crystal; symmetry; system; experiment; method; remark; V/N [Å3/atom]
Al2NP; Pmn21; +1.5% biaxial strain in the (001) plane; -; PET-OMAD-S (machine-learned potential); -; 15
ordered Ti0.25Zr0.75; Pmm2; -; -; PET-OMAD-S (machine-learned potential); -; 21
Sr2ZnGa3Al4; P-4m2; -; -; DFT (PBEsol); -; 21
Rb2CdSnBr6; R3; -; -; vdW-DF3-opt1; -; 34
Hf2GeS4Se2; Cm; -; -; r²SCAN+rVV10; -; 23
Ba2ZrSnO6; Fm-3m; at 2 GPa; -; hybrid DFT (HSE06); -; 14
Mn3Co4Zn; R-3m; -; -; hybrid DFT (HSE06); doubtful; 14
ordered In0.4Ga0.6P0.8Sb0.2; R3m; -; -; r²SCAN+SOC; -; 24
Ag2CdGeTe2Se2; C2; -; -; hybrid DFT (HSE06); -; 29
AlB2P3; P3m1; at 8 GPa; -; DFT-LDA; -; 13
TiGeAs; I4mm; -; -; PET-OMat-S (machine-learned potential); -; 16
Ti2Sn; P63/mmc; -; volume = 17.81 Å³/atom (diffraction); DFT (r2SCAN); -; 18
TeOCl2; Pca21; -; -; r²SCAN+D3(BJ); doubtful: it relaxed to a cell whose proportions differ from the given one's by over 8%; 23
LaIrGe3; I4mm; -; -; DFT (r2SCAN); -; 20
Ta4W2Mo3; P-3m1; -; -; r²SCAN+SOC; -; 17
Ti6ZrMoC4; R3m; -; -; DFT (PBEsol); -; 13
SrCu2Sn2; C2/m; +2% uniaxial strain along [001]; -; BLYP; -; 25
Hf2Zr2CN; Cmmm; -; -; PET-OMAD-S (machine-learned potential); -; 16
MgSc2SnO6; R3; at 8 GPa; -; rigid-ion Morse (force field); -; 11
ZrAu5Sb; P4/mmm; -; -; hybrid DFT (HSE06); -; 21
MgGa2SnN4; I-42m; -; -; DFT (r2SCAN); -; 13
Cd4SeS2Te; Pm; -; -; PET-OMat-S+D3(BJ) (machine-learned potential); -; 28
iridium diboride; P63/mmc; -; -; DFT-LDA; -; 9
Zn2InNO2; Cmc21; -; -; r²SCAN-L; -; 13